- alpha-PdSn2: r²SCAN ΔE_f -0.33 eV/atom; vs experimental value: formation enthalpy = -150 kJ/mol, or -0.518 eV per atom (at 300 K, by direct drop calorimetry)
- CsBi4Te6 in C2/m, monoclinic: optB86b-vdW ΔE_f -0.37 eV/atom
- rock-salt RbF in Fm-3m, cubic: revPBE ΔE_f -2.56 eV/atom; vs experimental value: formation enthalpy = -553.4 kJ/mol (298 K)
- Sm2Ti2O5S2 in I4/mmm, tetragonal: rVV10 ΔE_f -3.05 eV/atom
- KCu4AsS4 in P21, monoclinic: PBE0 ΔE_f -0.51 eV/atom
- CsErZnTe3 in Cmcm, orthorhombic: PBE0 ΔE_f -1.31 eV/atom
- SmBiW2O9 in Pnma, orthorhombic: GGA-PBEsol ΔE_f -2.36 eV/atom
- Tl2CeP2S7 in P21/c, monoclinic: DFT-LDA ΔE_f -0.72 eV/atom